DFT results

Sc4Hf2Si6O19N2 (C2/m) by r²SCAN => average volume per atom 11.5 A^3/atom
rhombohedral LuScO$_{3}$ (R-3, no. 148), (01-12) slab by r²SCAN => IP 5.18 eV
tetragonal ZnAl$_{2}$SnP$_{4}$ (I-4, no. 82), temperature: 300, mass of: Al, mass: 69.7 by Boltzmann equation in r²SCAN+rVV10, with Al's mass set to 69.7 => orientation-averaged phonon thermal conductivity at 300 K from the Boltzmann transport equation using r²SCAN and a modified mass for one element 44.09 W/m-K, largest principal value of the r2SCAN BTE lattice thermal conductivity tensor at 300 K with the mass of one element artificially altered 44.83 W/m-K, smallest principal component of the lattice thermal conductivity tensor at 300 K from the Boltzmann transport equation with r²SCAN and a modified mass for one element 42.61 W/m-K, ratio of maximum to minimum directional lattice thermal conductivity at 300 K from the Boltzmann transport equation with r2SCAN and an altered atomic mass for one element 1.05, mean phonon thermal conductivity of the isotopically pure crystal at 300 K from the Boltzmann transport equation in r2SCAN, with the mass of one element altered 48.99 W/m-K, average frequency-normalised phonon broadening at 300 K from Boltzmann transport in r2SCAN with a modified mass for one element 0.51 %
hexagonal ReSi$_{2}$ (P6$_{2}$22, no. 180) by r²SCAN => average volume per atom 13.1 A^3/atom [experiment: ReSi2 (I4/mmm): volume 12.58 Å³/atom (diffraction)]
trigonal Li$_{2}$Ca$_{11}$Si$_{4}$S$_{14}$ (P-3m1, no. 164) by an independent-particle absorption spectrum (r²SCAN+rVV10, shifted to HSE06's gap) => calculated absorption onset offset E$_{onset}$ − E$_{g}$ 0.03 eV, optical birefringence at 589 nm 0.042, refractive index at 589 nm 2.42
monoclinic LiW$_{2}$O$_{4}$Br$_{5}$ (Cc, no. 9), spin-unpolarized by r²SCAN+rVV10 => average volume per atom 22.6 A^3/atom
tetragonal Ag$_{2}$MgSnS$_{4}$ (I-4, no. 82) by r²SCAN+rVV10 => incompressibility 60 GPa
tetragonal InSnBi (I4$_{1}$md, no. 109) by linear response in r²SCAN => λ 1.04
Al6WO12 (R-3) by r²SCAN => static dielectric constant 15.6
monoclinic MgCd$_{2}$PI$_{3}$ (Pm, no. 6), (10-2) slab by r²SCAN+rVV10 => surface formation energy 0.31 J/m²
orthorhombic VWO$_{4}$ (Pnc2, no. 30) by r²SCAN+U => magnetic moment per atom 0.50 μB/atom
orthorhombic BiSb (Pmma, no. 51) by r²SCAN+rVV10 => D$_{calc}$ 8.29 g cm⁻³, E$_{coh}$ per atom 2.66 eV/atom, density of states at the Fermi level 0.09 per eV per atom [experiment: BiSb (R-3m): density 8.392 g/cm³ (284.15 K, specific gravity of Bi-Sb alloy)]
HfO2 (Pnma), (001) surface by r²SCAN => surface formation energy 0.82 J/m²
tetragonal TlInTe2 (I4/mcm), temperature: 300 by r²SCAN+rVV10 => lattice thermal conductivity along the most conductive direction at 300 K (BTE, r2SCAN) 1.01 W/m-K, isotope-pure κ$_{ph}$ at T = 300 K, averaged over directions (BTE, r2SCAN) 0.55 W/m-K, relative weight of four-phonon processes in the scattering of heat-conducting phonons at 300 K (r2SCAN Boltzmann transport) 28.7 %, phonon MFP at 50% of cumulative κ$_{L}$ at 300 K from the Boltzmann transport equation with r2SCAN 3.9 nm, lattice contribution to the thermal conductivity along a at 300 K (Boltzmann transport, r2SCAN functional) 0.31 W/m-K, κ$_{L}$ along b at 300 K (r2SCAN, phonon BTE) 0.31 W/m-K [experiment: thermal conductivity 0.5 W/(m K) (295 K)]
rhombohedral NaAg$_{2}$Be$_{4}$Al$_{3}$O$_{10}$ (R-3m, no. 166) by r²SCAN => shear modulus of elasticity 86 GPa, tensile modulus 224 GPa
Cd2Te3O8 (P1) by Boltzmann equation in r²SCAN => mean relative phonon linewidth at 300 K (BTE, r2SCAN) 8.83 %
orthorhombic LuHf$_{3}$C$_{4}$ (Cmmm, no. 65), start: r²SCAN by G0W0@r²SCAN => G0W0 quasiparticle lifetime of electrons 2 eV above the Fermi level 14.1 fs, hot-electron inelastic mean free path at 2 eV calculated with G0W0 13.7 nm, inelastic lifetime τ of 2 eV holes in the G0W0 approximation 5.2 fs, hole λ$_{inel}$ (2 eV, G₀W₀) 1.1 nm, hot-electron inelastic mean free path at 5 eV calculated with G0W0 2.9 nm
rhombohedral LaThSc$_{2}$Sb$_{4}$ (R-3m, no. 166) by r²SCAN => D$_{calc}$ 6.67 g cm⁻³, energy relative to the most stable decomposition products 24 meV atom⁻¹, E$_{coh}$ per atom 4.72 eV/atom, density of states at the Fermi level 0.30 per eV per atom
monoclinic Ba$_{2}$Te$_{7}$O$_{16}$ (C2, no. 5), (111) slab by r²SCAN => surface formation energy 0.33 J/m²
rhombohedral InTaCl$_{3}$ (R-3, no. 148) by HSE06 => calculated min. direct gap 1.13 eV
monoclinic CuAl$_{2}$Si$_{2}$As$_{5}$ (C2, no. 5), temperature: 300 by Boltzmann equation in PET-MAD, on a structure that the potential relaxed and DFT didn't => average phonon thermal conductivity at 300 K from Boltzmann transport with an ML potential 20.82 W/m-K, highest principal lattice thermal conductivity at 300 K from the Peierls–Boltzmann equation with a machine-learned force field 21.90 W/m-K, smallest principal value of the MLIP-based BTE lattice thermal conductivity tensor at 300 K 19.50 W/m-K, κ$_{ph}$ anisotropy ratio (max/min, 300 K, MLFF + BTE) 1.12, average isotopically pure lattice thermal conductivity at 300 K (BTE, machine-learning potential) 20.99 W/m-K, mean ratio of phonon linewidth to phonon frequency at 300 K from the Boltzmann equation with MLIP force constants 0.59 %
tetragonal NbBO$_{4}$ (I4$_{1}$/amd, no. 141) by HSE06 => calculated min. direct gap 4.31 eV, calculated E$_{g}$^SOC 4.28 eV
rhombohedral Sr$_{2}$PrY$_{2}$As$_{4}$Br (R-3m, no. 166) by r²SCAN+rVV10 => D$_{calc}$ 5.18 g cm⁻³
La3Ti2Ge4N11 (P42bc), (111) surface by r²SCAN (remark: may be polar) => surface formation energy 1.65 J/m²
rhombohedral Mo$_{3}$Re$_{2}$C$_{4}$ (R3m, no. 160), (0001) slab by r²SCAN => surface formation energy 3.37 J/m²
Zn2GeSe4 (I-42m), temperature: 300 by r²SCAN => lattice thermal conductivity along the most conductive direction at 300 K (BTE, r2SCAN) 9.58 W/m-K, isotope-pure κ$_{ph}$ at T = 300 K, averaged over directions (BTE, r2SCAN) 7.15 W/m-K, relative weight of four-phonon processes in the scattering of heat-conducting phonons at 300 K (r2SCAN Boltzmann transport) 9.0 %, phonon MFP at 50% of cumulative κ$_{L}$ at 300 K from the Boltzmann transport equation with r2SCAN 91.3 nm, lattice contribution to the thermal conductivity along a at 300 K (Boltzmann transport, r2SCAN functional) 5.64 W/m-K, κ$_{L}$ along b at 300 K (r2SCAN, phonon BTE) 5.64 W/m-K
trigonal Cs$_{2}$S (P-3m1, no. 164) by HSE06+D3 => average volume per atom 42.4 A^3/atom [experiment: Cs2S (Pnma): volume 39.93 Å³/atom (diffraction)]
Ni3Mo2O6 (C2/m) by r²SCAN+U => largest atom-resolved magnetic moment 1.73 μB, magnetisation μ$_{0M}$ 0.00 T, energy of the lowest non-ferromagnetic order relative to the ferromagnetic state -95 meV per magnetic atom
hexagonal Sr$_{2}$Pb (P-62m, no. 189) by r²SCAN => shear modulus of elasticity 17 GPa, tensile modulus 42 GPa
cubic Ag$_{4}$Hf$_{3}$S$_{8}$ (P2$_{1}$3, no. 198) by r²SCAN => formation energy -1.12 eV/atom
rhombohedral FeAl(BO$_{3}$)$_{2}$ (R-3, no. 148), temperature: 300, grain: 20 by Boltzmann equation in r²SCAN+U (remark: without scattering by spins) => Tr(κ$_{ph}$)/3 at 300 K from the phonon Boltzmann equation at the r2SCAN+U level 21.06 W/m-K, smallest principal value of the lattice thermal conductivity tensor at 300 K from the Boltzmann transport equation with r²SCAN+U 18.98 W/m-K, ratio of κ$_{ph}$ along the most conductive direction to that along the least conductive (300 K, Boltzmann equation, r²SCAN+U) 1.16, average lattice thermal conductivity at 300 K for a grain size of 20 nm (r2SCAN+U) 7.8 W/m-K
tetragonal Ba$_{4}$Bi$_{2}$N (I4/mmm, no. 139) by r²SCAN+rVV10 (remark: the magnetic order is undecided) => largest atom-resolved magnetic moment 0.64 μB, magnetisation μ$_{0M}$ 0.03 T, unsigned degree of spin polarisation at E$_{F}$ 24 %, energy of the lowest non-ferromagnetic order relative to the ferromagnetic state 0.0 meV per magnetic atom